DFT results

Mn₄TiSnO₈ (I4̄m2) was studied in PBE+U, where its largest local magnetic moment (spin contribution) equals 4.590 μ_B. Mo₄Mn₂TlO₁₇ (P3̄m1) was studied in r2SCAN, where its largest local magnetic moment (spin contribution) equals 2.590 μ_B. Zr₂CrFe₃ (Amm2) was studied in PBE, where its largest local magnetic moment (spin contribution) equals 1.870 μ_B. Bi2FeAlO6 (Amm2) was studied in PBEsol (remark: not the ground state), where its largest local magnetic moment (spin contribution) equals 3.121 μ_B. Gd₂VB₂ (Pnma) was studied in PBE+U, where its largest local magnetic moment (spin contribution) equals 6.950 μ_B. Cs3MnO3 (P21/c) was studied in r2SCAN, where its largest local magnetic moment (spin contribution) equals 3.550 μ_B. EuCo₂Al₉ (P6/mmm) (at 10 GPa) was studied in PBEsol, where its largest local magnetic moment (spin contribution) equals 6.708 μ_B. Within PBE+U, CrBO3 (R-3c) (spins alternating (0001) planes) is found to have a largest local magnetic moment (spin contribution) of 2.897 μ_B. Within HSEsol, MgCd₂CoO₄ (Cm) (-3% uniaxial strain along [001]) is found to have a largest local magnetic moment (spin contribution) of 2.433 μ_B. Experimentally, unstrained NiCl2 (R-3m) has an ordered moment of 2.11 μB (for Ni). Within B3LYP, CdCl2-type NiCl2 (R-3m) (-1.5% biaxial strain in the (0001) plane) is found to have a largest local magnetic moment (spin contribution) of 1.577 μ_B. TiMnSi (Pnma) was studied in PBE, where its largest local magnetic moment (spin contribution) equals 1.630 μ_B. When unstrained TiFeO3 (R-3) is measured, the ordered moment is 4 μB (for Fe, approximate, neutron diffraction). LiNbO3-type TiFeO₃ (+0.75% biaxial strain in the (0001) plane) was studied in LDA, where its largest local magnetic moment (spin contribution) equals 3.749 μ_B. When CaMnO3 (Pnma) is measured, the ordered moment is 2.6 μB (for Mn). Within r2SCAN, CaMnO3 (Pnma) is found to have a largest local magnetic moment (spin contribution) of 2.880 μ_B. Experiment gives LiMnO2 (Pmmn) an ordered moment of 3.69 μB (for Mn, at 11 K, by neutron diffraction, on a powder). LiMnO₂ (P1̄) was studied in LDA+U, where its largest local magnetic moment (spin contribution) equals 3.448 μ_B. Cs₃CoBr₅ (I4/mcm) (+1% biaxial strain in the (001) plane) was studied in LDA, where its largest local magnetic moment (spin contribution) equals 2.393 μ_B, its strain energy equals 0.446 meV/atom and its mean in-plane normal stress in the tension-positive convention equals 0.203 GPa. LiMnAsO₄ (I4̄) (+1.6% uniaxial strain along [001]) was studied in mBJ, where its largest local magnetic moment (spin contribution) equals 4.609 μ_B.